Computed values

AM05 run on TlCuHfS3 (Cmcm), Ta substituting for Hf, 1 in 6 (remark: doubtful: it includes the strain energy of another functional's geometry) finished: substitution energy = 2.42 eV
r²SCAN+SOC run on rhombohedral CdSnAsSb (R3m, no. 160), (11-20) face, 4.4 Å thick (remark: doubtful: it includes the strain energy of another functional's geometry) finished: E_surf = 0.40 J/m2
DFT-HSE06 run on rhombohedral Mg2Cd2Se3Te (R3m, no. 160), (11-20) face, 6.5 Å thick finished: mean nearest-neighbor separation = 2.582 Å, film thickness measured between the outermost atomic centers = 5.096 Å, minimum nearest-neighbour distance = 2.511 Å
DFT-r2SCAN run on VWCr2 (P4/mmm), Bi substituting for W, 1 in 8 finished: substitution energy = 2.87 eV
DFT-r2SCAN run on WMoGe2 (P-6m2), (11-20) surface, 6.3 Å film finished: mean nearest-neighbor separation = 2.528 Å, film thickness measured between the outermost atomic centers = 5.596 Å, minimum nearest-neighbour distance = 2.460 Å
HLE16 run on tetragonal GaAl2N3 (I-4m2, no. 119), V_{N}⁰ (next to 2 Al and 2 Ga), 54-atom supercell finished: calculated largest gap near EF = 2.820 eV, calculated E_LUMO − E_HOMO = 0.000 eV [measured: GaAl2N3 (alloy, P63mc): band gap 4.87 eV (film, optical transmittance and reflectance)]
HISS run on RbKMoCl4Br2 (C2) finished: calculated band-gap energy = 2.22 eV
DFT (LDA) run on hexagonal Cu3Sn (P6_3/mmc, no. 194), Nb_{Sn}, 1 out of 6 finished: electronic density of states near the Fermi level (within about 0.4 eV) = 0.350 states/eV per atom
DFT-r2SCAN run on orthorhombic Zr3GaN (Cmcm, no. 63), H_{N}, 1 out of 6 finished: cell parameter a = 3.445 Å, b lattice parameter = 11.33 Å, unit-cell parameter c = 8.816 Å, average distance from the dopant site to its 6 nearest neighbors = 2.368 Å, change in cell volume per atom = 0.300 %
PET-OMAD-S (machine-learned potential) run on LaGaAl3 (I4mm), (100) surface, 10.6 Å film finished: E_surf = 0.79 J/m2
optB88-vdW run on tetragonal Ti3PtO (I4/mcm, no. 140) finished: electronic density of states near the Fermi level (within about 0.4 eV) = 0.992 states/eV per atom
DFT-r2SCAN run on delafossite PdCoO2 (R-3m), Rh substituting for Pd, 25% Rh finished: cell parameter a = 2.812 Å, unit-cell parameter c = 17.78 Å, average distance from the dopant site to its 2 nearest neighbors = 1.991 Å, change in cell volume per atom = -0.803 %
HLE16 run on monoclinic Na2HOBr (P2_1/m, no. 11), (010) face, 5.6 Å thick finished: EA = 1.82 eV
DFT-PBEsol run on hexagonal YNi2Al3 (P6/mmm, no. 191) finished: electronic density of states near the Fermi level (within about 0.4 eV) = 0.463 states/eV per atom
optB88-vdW run on trigonal TaNbC (P3m1, no. 156) (remark: doubtful: it includes the strain energy of another functional's geometry) finished: formation energy from the elements = -0.63 eV per atom
SCAN run on tetragonal RbAuC2 (P4/mmm, no. 123), (110) face, 9.5 Å thick finished: calculated band-gap energy = 2.21 eV
DFT-r2SCAN run on rhombohedral NaLi2BiBr6 (R3, no. 146), V_{Na}⁰, 40-atom host supercell, chemical potentials taken from the elemental phases finished: formation enthalpy = 4.47 eV
DFT-HSE06 run on hexagonal Zr6AlAs2 (P-62m, no. 189) finished: formation energy from the elements = -0.87 eV per atom
DFT-r2SCAN run on rhombohedral perovskite KNbO3, La_{K}, 1 out of 7 finished: cell parameter a = 5.664 Å, unit-cell parameter c = 6.939 Å, average distance from the dopant site to its 12 nearest neighbors = 2.745 Å, change in cell volume per atom = -1.232 %
DFT-HSE06 run on rhombohedral InMn2GaO6 (R3, no. 146) finished: calculated E_LUMO − E_HOMO = 1.436 eV, max. atomic spin moment ms = 4.255 Bohr magnetons
DFT-HSE06 run on InAl4Sb5 (I-4), (100) surface, 9.8 Å film finished: EA = 4.07 eV
r²SCAN+D3(BJ) run on trigonal HfZr3S7Se (P3m1, no. 156), Sc_{Zr} (site 1 of 3), 1 out of 9 finished: substitution energy = 0.74 eV
DFT-PBEsol run on orthorhombic YAlC (Cmcm, no. 63), (110) face, 6.5 Å thick finished: electron work function = 3.15 eV
HSE06+D3(BJ) run on trigonal Hf2ZrNbS8 (P3m1, no. 156), P_{S} (site 1 of 8), 1 out of 24 finished: electronic density of states near the Fermi level (within about 0.4 eV) = 0.197 states/eV per atom
r²SCAN+D3(BJ) run on rhombohedral UO2Cl2 (R-3m, no. 166) finished: cell parameter a = 4.950 Å, unit-cell parameter c = 13.85 Å, calculated density = 5.778 g cm⁻³, mean nearest-neighbor separation = 2.208 Å, mean nearest-neighbour distance of O = 1.745 Å [measured: UO2Cl2 (Pnma): density 5.43 g/cm³]
DFT (LDA) run on TiFe2Rh, (110) slab, ≈8-Å-thick layer finished: net magnetization = 1.09 μ_B/atom
MACE-MPA-0 (machine-learned potential) run on IrRu3O8 (Immm) finished: V/N = 11.0 A^3/atom
optB88-vdW run on rhombohedral Ba2IrNiZn6 (R-3m, no. 166), (11-20) face, 13.2 Å thick finished: electron work function = 2.51 eV
AM05 run on monoclinic Ba2LaHfO6 (C2/m, no. 12), Hf_{Ba}⁰, 30-atom supercell finished: electronic density of states near the Fermi level (within about 0.4 eV) = 0.634 states/eV per atom
DFT (LDA) run on hexagonal CaPt2 (P6_3/mmc, no. 194), B_{i}⁰, 36-atom supercell, Pt-rich conditions (remark: doubtful: it includes the strain energy of another functional's geometry) finished: formation enthalpy = 0.34 eV
DFT-r2SCAN run on HgS (Pmmn) finished: cell parameter a = 4.208 Å, b lattice parameter = 13.32 Å, unit-cell parameter c = 6.099 Å, calculated density = 6.780 g cm⁻³, mean nearest-neighbor separation = 2.534 Å, minimum nearest-neighbour distance = 2.522 Å [measured: HgS (phase not stated): density 8.1 g/cm³ (given as specific gravity)]
rev-vdW-DF2 run on orthorhombic ordered Hf0.5Ti1.5Ga (Pmc2_1, no. 26), (110) face, 9.5 Å thick (remark: doubtful: it includes the strain energy of another functional's geometry) finished: E_surf = 2.09 J/m2